With r2SCAN linear response, Monte Carlo, we obtain for monoclinic La1 Mn1 N3 Si1 (space group Cm) (transition: Néel) a T_N (linear response) of 461 K.
With r2SCANh, we obtain for tetragonal Cs2 O4 Si1 Zn1 (space group I4̄) an E_f of -2.30 eV atom⁻¹.
With r2SCAN+rVV10, we obtain for orthorhombic Br1 Fe3 Se4 (space group Pmn2₁) a V/N of 24.7 Å^3/atom.
With r²SCAN, we obtain for hexagonal C4 Ta5 W1 (space group P6₃/mmc) a mass per unit volume of 15.08 g/cm³, an energy relative to competing phases of 140 meV atom⁻¹, a cohesive energy of 8.33 eV atom⁻¹ and a Fermi-level density of states of 0.45 per eV per atom.
With r2SCAN linear response, we obtain for trigonal Ba1 O6 Ru2 (space group P3̄1m) (transition: Néel) a Néel temperature in the mean-field approximation (linear response) of 922 K, a paramagnetic Curie temperature θp from linear-response theory of -927 K, a magnon bandwidth from linear-response theory of 202 meV and a magnon velocity vm calculated by the linear-response method of 71.4 km/s.
Calculations on tetragonal K1 Mn2 P1 S1 (space group I4mm) with r2SCAN+rVV10 yield a mass per unit volume of 3.31 g/cm³, an energy relative to competing phases of 9 meV atom⁻¹ and a cohesive energy of 3.85 eV atom⁻¹.
With r2SCAN+U, we obtain for cubic Co1 F8 Si1 (space group P4̄3m) a mass per unit volume of 2.49 g/cm³ and an energy relative to competing phases of 40 meV atom⁻¹.
With r2SCAN+rVV10, we obtain for monoclinic Au2 Ba1 Se2 (space group C2/m) an E_f of -0.95 eV atom⁻¹.
Calculations on SrBeF4 (space group I41/amd) with r2SCAN0 yield a calculated smallest direct band-gap energy Eg,dir of 11.16 eV, a mass per unit volume of 3.52 g/cm³ and an energy relative to competing phases of 28 meV atom⁻¹.
Calculations on rhombohedral As2 Ba1 Ga2 O7 (space group R32) with r2SCAN+rVV10 yield a shear modulus μ of 18 GPa and an elastic modulus (E) of 49 GPa.
With r2SCAN+rVV10, we obtain for trigonal Ag1 As1 P2 S6 (space group P3̄1c) an E_f of -0.23 eV atom⁻¹.
With r2SCAN+rVV10, we obtain for rhombohedral Br6 Gd1 Na3 (space group R3̄) an E_f of -1.90 eV atom⁻¹.
With r2SCAN+U+rVV10, we obtain for hexagonal Br5 Mn1 Tl3 (space group P6₃/mcm) a maximum local magnetic moment of 4.58 Bohr magnetons, a spontaneous magnetization of 0.00 T and a ferromagnetic stabilization energy relative to the lowest competing magnetic order of -4 meV per magnetic atom.
With HSE06, we obtain for LiYS2 (space group P212121) a calculated smallest direct band-gap energy Eg,dir of 3.21 eV.
With PBEsol, we obtain for monoclinic Cs1 Hf1 O5 Ta1 (space group C2/m) a magnetic moment of 0.00 Bohr magnetons per atom.
With DD-r2SCANH with spin-orbit coupling, we obtain for monoclinic As1 Ga3 Se3 (space group Cm) a calculated energy gap of 1.50 eV. In the lab, Ga2.25As0.75Se2.25 (alloy, sphalerite, F-43m) shows a band gap of 1.7 eV (conductivity and Hall vs temperature).
Calculations on tetragonal As1 Lu1 Zr1 (space group I4/mmm) with r²SCAN yield an E_f of -1.05 eV atom⁻¹.
Calculations on CrB-type manganese monoboride with PBE yield a V/N of 8.3 Å^3/atom. Experimentally, MnB (Pnma) has a volume of 8.59 Å³/atom (300 K, diffraction).
Calculations on CsNbCl3 (space group P63/mmc) with PBE yield a V/N of 29.4 Å^3/atom.
With r²SCAN, we obtain for BaZnS2 (space group I-42d) a V/N of 24.9 Å^3/atom.
Calculations on trigonal cesium hexafluorostannate(IV) (Cs₂SnF₆) (space group P3̄m1) with HSE06 yield a calculated energy gap of 8.00 eV.
Calculations on NaMo3O6 (space group P21/m) with r2SCAN+rVV10 yield a magnetic moment of 0.00 Bohr magnetons per atom.
With r²SCAN, we obtain for hexagonal Bi2 C1 Ti2 (space group P6₃/mmc) a mass per unit volume of 8.36 g/cm³, a cohesive energy of 4.84 eV atom⁻¹ and a Fermi-level density of states of 0.48 per eV per atom.
With r²SCAN, we obtain for cubic trisodium orthovanadate (Na₃VO₄) (space group P4̄3n) a mass per unit volume of 2.77 g/cm³ and a cohesive energy of 4.70 eV atom⁻¹. Experiment gives Na3VO4 (cubic) a density of 2.722 g/cm³.
Calculations on KBiO2 (space group R-3m) with r2SCAN+rVV10 yield a calculated energy gap of 1.16 eV.
With r²SCAN, we obtain for orthorhombic O12 Sc1 Y7 (space group I2₁2₁2₁) an E_f of -3.86 eV atom⁻¹.
Calculations on hexagonal B4 P3 Ta2 V3 (space group P6̄m2) with r²SCAN yield a V/N of 11.2 Å^3/atom.
Calculations on cubic As1 Co4 Fe3 (space group Im3̄m) with PBE yield an E_f of -0.03 eV atom⁻¹.
Calculations on rhombohedral Se3 Sn1 Zr1 (space group R3̄) with r2SCAN+rVV10 yield a V/N of 27.4 Å^3/atom.
Calculations on orthorhombic Ce1 In3 Rh4 (space group Cmmm) with PBE yield a magnetic moment of 0.00 Bohr magnetons per atom.
With r2SCAN+rVV10, we obtain for Cs₂NaCeBr₆ double perovskite (remark: the magnetic order is undecided) a magnetic moment of 0.10 Bohr magnetons per atom.
With PBEsol, harmonic, we obtain for hexagonal As3 Cs1 K2 Zn3 (space group P6̄2m) (element: K) a lowest Γ-point optical phonon frequency (PBEsol, negative if imaginary) of 61 cm⁻¹, a highest Γ-point phonon frequency without LO-TO splitting (PBEsol) of 252 cm⁻¹, a lowest cell-doubling zone-boundary phonon frequency from PBEsol (imaginary frequencies given as negative) of 32 cm⁻¹, a largest imaginary phonon frequency from PBEsol (shown as negative, 0 if none) of 0 cm⁻¹, a maximum phonon frequency (PBEsol) of 261 cm⁻¹ and a PBEsol mean phonon frequency ⟨ω⟩ of 123 cm⁻¹.